First-principles data

orthorhombic KGdZnTe3 (Cmcm); r2SCAN+rVV10 shifted to the HSE06 gap; refractive index along the a axis at 589 nm: 3.07; refractive index n along [010] at λ = 589 nm: 2.76; real part of the refractive index for E ∥ c at 589 nm: 2.99
Zn4In2Ga5 (P-1); r2SCAN meta-GGA; average Bader charge of Zn: -0.07 e; average Bader charge of In: 0.30 e; average Bader charge of Ga: -0.06 e
tetragonal RhPt2Zn (P4/mmm); r2SCAN meta-GGA; CIELAB lightness: 84; a* value: 0.00; color parameter b*: 2; metric chroma C*_ab: 2
orthorhombic NbCuZnIn (Pmmm); r2SCAN meta-GGA; R(450 nm): 43 %; R(550 nm): 41 %; R(633 nm): 40 %; R(650 nm): 40 %
Sc3Hf2Si4 (P41212); r2SCAN meta-GGA; average volume per atom: 18.4 A^3/atom
hexagonal Ti2Ni12P7 (P-6); r2SCAN meta-GGA; ε_2 at 0.5 eV excluding the intraband (Drude) term: 84; ε_2 at 0.75 eV excluding the intraband (Drude) term: 59; ε_2 at 1 eV excluding the intraband (Drude) term: 40; ε_2 at 1.25 eV excluding the intraband (Drude) term: 32; ε_2 at 1.5 eV excluding the intraband (Drude) term: 24; ε_2 at 2 eV excluding the intraband (Drude) term: 17
orthorhombic LaYNi4In2 (Pmm2); r2SCAN meta-GGA; modulus of rigidity (G): 38.9 GPa; Young's modulus (Y): 102 GPa; Poisson's ratio ν: 0.31; mass density: 7.78 g/cm^3; hydrostatic bulk modulus: 89.5 GPa; universal anisotropy factor A_U: 1.7
monoclinic Bi4V2O11 (P2_1/c); r2SCAN meta-GGA; energy separation between the two highest valence bands: 0.00 eV
monoclinic Sr2AuGe2 (C2/m); r2SCAN meta-GGA; modulus of rigidity (G): 29.2 GPa; Young's modulus (Y): 72.6 GPa; Poisson's ratio ν: 0.24; mass density: 6.46 g/cm^3; hydrostatic bulk modulus: 44.2 GPa; universal anisotropy factor A_U: 0.72
monoclinic Ba5In (C2/m); r2SCAN meta-GGA; 5d-projected local density of states at the Fermi level per eV per barium atom: 0.76; 5s-projected local density of states at the Fermi level per eV per indium atom: 0.034; 5p-projected local density of states at the Fermi level per eV per indium atom: 0.57
zinc-blende GaP (F-43m); HSE06 hybrid DFT; theoretical bandgap energy: 2.26 eV [experiment: band gap = 2.26 eV (300 K)]
CrSbTe (P213); r2SCAN meta-GGA; modulus of rigidity (G): 45.9 GPa; Young's modulus (Y): 111 GPa; Poisson's ratio ν: 0.21; mass density: 6.73 g/cm^3; hydrostatic bulk modulus: 65.0 GPa; universal anisotropy factor A_U: 0.08